DFT results

Ce2Rh3Bi5 [Cmc21] by r2SCAN → volume 24 Å³/atom
CuPtCl4 [C2/c] by r2SCAN+rVV10 → electron mass (at 2° from c) 3.9 m_e, electron mass (along b) 16 m_e, electron mass (at 2° from the normal to the bc plane) 22 m_e
monoclinic TaTe2 [C2/m] by r2SCAN+rVV10 → plasma frequency 2.29 eV, rms Fermi velocity 3.97 ×10⁵ m/s, resistivity times mean free path 39.8 ×10⁻¹⁶ Ω m², lowest plasma frequency 1.39 eV, highest plasma frequency 3.41 eV, resistivity times mean free path along best axis 19.3 ×10⁻¹⁶ Ω m²; vs observed: plasma energy = 2.83 eV (in the basal plane, 300 K, ab-plane reflectance)
Mg8RhZn2 [C2/m] by r2SCAN → unscreened plasma energy of free electrons 5.68 eV, least unscreened plasma energy over polarisations 5.22 eV, lowest plasmon 11.83 eV, plasmonic quality −ε1/ε2 at 633 nm 0.70, sunlight absorbed by an opaque piece 25 %, daylight through a 10 nm film 18 %
Pb2NiPdO6 [R3] by r2SCAN+U → mean Bader charge (Pb) 1.74 e, mean Bader charge (Ni) 1.37 e, mean Bader charge (Pd) 1.45 e, mean Bader charge (O) -1.05 e
Ca2Ni3PtAs4 [P-4m2] by r2SCAN → resistivity times mean free path along worst axis 20.7 ×10⁻¹⁶ Ω m²
Sb4S3 [R-3m] by r2SCAN+rVV10 → interband ε2 (3 eV) 25, interband ε2 (5 eV) 6.9
La2PdPt3P4 [P-4m2] by r2SCAN → plasma frequency 3.76 eV, rms Fermi velocity 6.29 ×10⁵ m/s, resistivity times mean free path 22.6 ×10⁻¹⁶ Ω m², lowest plasma frequency 2.65 eV, highest plasma frequency 4.21 eV, resistivity times mean free path along best axis 17.8 ×10⁻¹⁶ Ω m²